{"formula": "wurtzite Si0.5Ge0.5", "case": "-1.6% biaxial strain in the (0001) plane", "xc": "GGA-PBE", "direction-averaged hole mass mh (harmonic mean) [m_e]": 0.184}
{"formula": "OsAl2", "sg": "I4/mmm", "case": "+1% biaxial strain in the (110) plane, other dimensions held", "xc": "mBJ", "calculated direct band gap [eV]": 1.273}
{"formula": "antiperovskite Ni3CdN", "xc": "GGA-PBEsol", "enthalpy of formation [eV atom⁻¹]": -0.15}
{"formula": "potassium tetrabromoplatinate(II) (K2PtBr4)", "sg": "P4/mmm", "case": "+2% biaxial strain in the (001) plane, other dimensions held", "xc": "PET-MAD-S 1.6 (machine-learned potential)", "energy difference ΔE with respect to the unstrained lattice [meV atom⁻¹]": 2.557, "mean in-plane stress σ∥ (positive = tensile) [GPa]": 0.520}
{"formula": "NaTaP2", "sg": "R-3m", "xc": "SevenNet-l3i5 (machine-learned potential)", "Hill-averaged shear modulus GH [GPa]": 28.22, "Young's modulus E in the Hill approximation [GPa]": 74.48, "second-order elastic constant C11 [GPa]": 108.3, "second-order elastic constant C12 [GPa]": 45.06, "second-order elastic constant C13 [GPa]": 54.00, "second-order elastic constant C33 [GPa]": 96.77}
{"formula": "Na5LiS3", "sg": "Imm2", "xc": "GGA-PBEsol", "bulk elastic modulus [GPa]": 31}
{"formula": "Ta2Be", "sg": "I4/mcm", "xc": "GGA-PBEsol", "atomic volume [A^3/atom]": 14.5}
{"formula": "CuRh", "sg": "P-3m1", "xc": "GGA-PBE", "calculated band gap [eV]": 0.00}
{"formula": "wurtzite zinc oxide", "xc": "GGA-PBEsol", "wavenumber of the lowest-lying optical phonon at the Brillouin zone centre (negative if imaginary) [cm⁻¹]": 94.81, "lattice thermal conductivity at 300 K, averaged over x, y and z [W/(m K)]": 47.19, "in-plane (⊥ c) lattice thermal conductivity at 300 K [W/(m K)]": 44.90, "c-axis lattice thermal conductivity at 300 K [W/(m K)]": 51.77, "average lattice thermal conductivity of the isotopically pure crystal at 300 K [W/(m K)]": 52.51, "experiment": "thermal conductivity 54 W/(m K) (hexagonal, 300 K, mean over crystal axes), thermal conductivity 60 W/(m K) (wurtzite, in the basal plane), thermal conductivity 54 W/(m K) (single crystal, along c, 300 K)"}
{"formula": "2H-aluminum nitride", "case": "-2% biaxial strain in the (0001) plane", "xc": "GW (G0W0@PBE)", "calculated direct band gap [eV]": 6.146, "experiment": "unstrained AlN (wurtzite, P63mc): band gap 6.0 eV (300 K)"}
{"formula": "ordered Ta0.5Nb0.5Si", "sg": "Fm-3m", "xc": "PET-OMat-S (machine-learned potential)", "wavenumber of the lowest-lying optical phonon at the Brillouin zone centre (negative if imaginary) [cm⁻¹]": 92.55}
{"formula": "wurtzite MgS", "sg": "P63mc", "xc": "GGA-PBEsol", "electron effective mass m* [m_e]": 0.26}
{"formula": "CoCuGa2", "sg": "Fm-3m", "xc": "GGA-PBEsol", "atomic volume [A^3/atom]": 12.2}
{"formula": "delafossite LaCuO2", "sg": "R-3m", "xc": "GGA-PBEsol", "remark": "without LO-TO splitting", "maximum zone-center phonon frequency (no LO-TO splitting) [cm⁻¹]": 653, "experiment": "highest zone-centre phonon 652 cm⁻¹ (3-layer polytype, powder, Raman)"}
{"formula": "TaSbS2", "sg": "P-6m2", "xc": "GGA-PBEsol", "wavenumber of the lowest-lying optical phonon at the Brillouin zone centre (negative if imaginary) [cm⁻¹]": 43.84}
{"formula": "ZrScCo4Si4", "sg": "Cmmm", "xc": "PET-OMAD-S (machine-learned potential)", "bulk elastic modulus [GPa]": 173}
{"formula": "inverse perovskite Sc3InN", "xc": "revTPSS", "calculated band gap [eV]": 0.00}
{"formula": "rock-salt lithium chloride", "xc": "GGA-PBEsol", "bulk elastic modulus [GPa]": 35, "experiment": "bulk modulus 29.8 GPa"}
{"formula": "B2NP", "sg": "P3m1", "case": "at 3 GPa", "xc": "GGA-PBE", "calculated direct band gap [eV]": 1.129}
{"formula": "antifluorite sodium oxide", "xc": "GLLB-SC", "calculated direct band gap [eV]": 5.745}
{"formula": "zinc-blende BeS", "sg": "F-43m", "case": "+1.5% uniaxial strain along [111]", "xc": "MS2", "atomic volume [A^3/atom]": 14.4}
{"formula": "BeHgS2", "sg": "P3m1", "xc": "LDA", "atomic volume [A^3/atom]": 18.7}
{"formula": "Hf2TaWN2", "sg": "P4mm", "xc": "r²SCAN", "atomic volume [A^3/atom]": 14.4}
{"formula": "rhombohedral perovskite potassium niobate", "case": "-2.25% biaxial strain in the (0001) plane, other dimensions held", "xc": "GW (G0W0@PBE)", "calculated band gap [eV]": 3.13}
{"formula": "rhombohedral antimony", "xc": "PET-OMAD-S (machine-learned potential)", "atomic volume [A^3/atom]": 29.8, "experiment": "volume 29.99 Å³/atom (78 K, diffraction)"}
{"formula": "magnesium silicide (Mg2Si)", "sg": "Fm-3m", "xc": "HSE", "calculated band gap [eV]": 0.56, "experiment": "band gap 0.78 eV (antifluorite)"}
{"formula": "Nb4Al2CN", "sg": "P-3m1", "xc": "PET-MAD-S 1.6 (machine-learned potential)", "Hill-averaged shear modulus GH [GPa]": 113.2, "Young's modulus E in the Hill approximation [GPa]": 280.4, "second-order elastic constant C11 [GPa]": 313.9, "second-order elastic constant C12 [GPa]": 102.4, "second-order elastic constant C13 [GPa]": 120.7, "second-order elastic constant C33 [GPa]": 295.4}
{"formula": "A15 Nb3Sn", "sg": "Pm-3n", "case": "+1.5% biaxial strain in the (001) plane", "xc": "PET-OMAD-S (machine-learned potential)", "energy difference ΔE with respect to the unstrained lattice [meV atom⁻¹]": 6.299, "mean in-plane stress σ∥ (positive = tensile) [GPa]": 3.622}
{"formula": "BN", "sg": "P-6m2", "case": "+3% biaxial strain in the (0001) plane, other dimensions held", "xc": "rev-vdW-DF2", "calculated direct band gap [eV]": 4.203, "experiment": "BN (hexagonal layered, P63/mmc): smallest direct gap 6.36 eV (film, 300 K, photocurrent excitation spectroscopy)"}
{"formula": "body-centered cubic niobium", "case": "-1% uniaxial strain along [110]", "xc": "GGA-PBEsol", "atomic volume [A^3/atom]": 17.5, "experiment": "unstrained Nb (Im-3m): volume 18.56 Å³/atom (diffraction)"}
{"formula": "Zr2CN", "sg": "P-6m2", "xc": "GGA-PBEsol", "calculated band gap [eV]": 0.00}
{"formula": "rock-salt cesium bromide", "xc": "HSE06@PBE", "calculated direct band gap [eV]": 5.572, "experiment": "CsBr (CsCl type, Pm-3m): band gap 7.3 eV (mostly low-temperature values)"}